Computed values

According to PBE, ZrO2 (zirconia) in P4_2/nmc has a cell volume per atom of 11.5 Å3/atom. When ZrO2 (P42/nmc) is measured, the volume is 11.13 Å³/atom (diffraction). At the PBE level, WMoGe2Si2 in Amm2 shows a cell volume per atom of 14.5 Å3/atom. At the PBE level, Ca6N2SbAs in Fm-3m shows a cell volume per atom of 22.4 Å3/atom. According to r2SCAN, SnGeSSe in R3m has a cell volume per atom of 24.6 Å3/atom.